Calculated properties

- monoclinic Ge4N4OS (No. 8), -1% uniaxial strain parallel to [010]: DFT (LDA) atomic volume 14.2 Å3/atom
- tetragonal PbTiO3 (P4mm): DFT-PBE atomic volume 14.0 Å3/atom [experiment: volume = 12.66 Å³/atom (90 K, diffraction)]
- trigonal Zn2SSe (No. 156), biaxial ε∥ = +2%, (0001) plane: Stillinger-Weber (force field) atomic volume 21.8 Å3/atom
- hexagonal TaNbCN (No. 174), +2% uniaxial strain parallel to [0001]: DFT-PBE atomic volume 12.1 Å3/atom
- CaF2-type cobalt disilicide, -3% uniaxial strain parallel to [111]: PET-MAD-S 1.6 (machine-learned potential) atomic volume 12.3 Å3/atom [experiment: unstrained CoSi2 (Fm-3m): volume = 12.87 Å³/atom (diffraction)]
- Ti3NiSi4 (Pm): DFT-r2SCAN atomic volume 14.1 Å3/atom
- trigonal YHfZr3AlN2 (No. 156), at 5 gigapascals: MACE-MPA-0 (machine-learned potential) atomic volume 17.2 Å3/atom
- alpha-beryllium dichloride, biaxial ε∥ = +2.4%, (001) plane: PET-OMat-S+D3(BJ) (machine-learned potential) atomic volume 22.9 Å3/atom [experiment: unstrained BeCl2 (Ibam): volume = 22.58 Å³/atom (diffraction)]
- CuAu-ordered AlGaAs2 (No. 115): DFT-PBE atomic volume 23.7 Å3/atom
- antifluorite dirubidium selenide (No. 225), at 2 gigapascals: SCAN atomic volume 38.9 Å3/atom [experiment: Rb2Se (Fm-3m) at ambient pressure: volume = 42.97 Å³/atom (diffraction)]
- orthorhombic Si2GeSn (No. 25), +1% uniaxial strain parallel to [001]: DFT-PBEsol atomic volume 24.0 Å3/atom
- LaFeS3 (R3m), at 4.5 GPa: MACE-MPA-0 (machine-learned potential) (remark: doubtful: it relaxed to a cell whose proportions differ from the given one's by over 8%) atomic volume 19.1 Å3/atom
- orthorhombic PtAgCuAl (No. 47), +1% uniaxial strain parallel to [010]: EAM (force field) (remark: doubtful: it relaxed to a cell whose proportions differ from the given one's by over 8%) atomic volume 14.7 Å3/atom
- monoclinic Mg10TlGa (No. 5): LAK atomic volume 22.0 Å3/atom
- tetragonal HfZrN2 (No. 123), biaxial ε∥ = +2%, (001) plane: DFT-PBE atomic volume 12.3 Å3/atom
- 3C-SiC (F-43m), +3.6% uniaxial strain along [110]: non-SCC DFTB (tight binding) atomic volume 10.8 Å3/atom [experiment: unstrained SiC (F-43m): volume = 10.35 Å³/atom (diffraction)]